1. CdK₂GeTe₄ (No. 121): r2SCAN+rVV10 volume 33 Å³/atom
2. Ga₂Ti₃N (No. 213): DFT-r2SCAN volume 13 Å³/atom
3. Ho5Tl4 (P63/mcm): r2SCAN+rVV10 volume 27 Å³/atom
4. Ga₂CuSc₃ (No. 164): DFT-r2SCAN volume 18 Å³/atom
5. DyAsO4 (I41/amd): DFT-HSE06 volume 13 Å³/atom; vs experiment: volume 13.10 Å³/atom (diffraction)
6. Ti₈CN₇ (No. 225): DFT-r2SCAN volume 10 Å³/atom
7. SrBi₂O₇B₂ (No. 176): r2SCAN+rVV10 volume 13 Å³/atom
8. aluminum trichloride (No. 12): r2SCAN+rVV10 volume 22 Å³/atom; vs experiment: volume 22.09 Å³/atom (diffraction)
9. Mo₂Sr₅N₇ (No. 2): r2SCAN+rVV10 volume 18 Å³/atom; vs experiment: volume 17.53 Å³/atom (diffraction)
10. SrAsP₂ (No. 12): DFT-r2SCAN volume 23 Å³/atom
11. LiSi₂N₃ (No. 36): DFT-HSE06 volume 10 Å³/atom
12. MoLu₂Ba₃O₉ (No. 164): DFT-r2SCAN volume 15 Å³/atom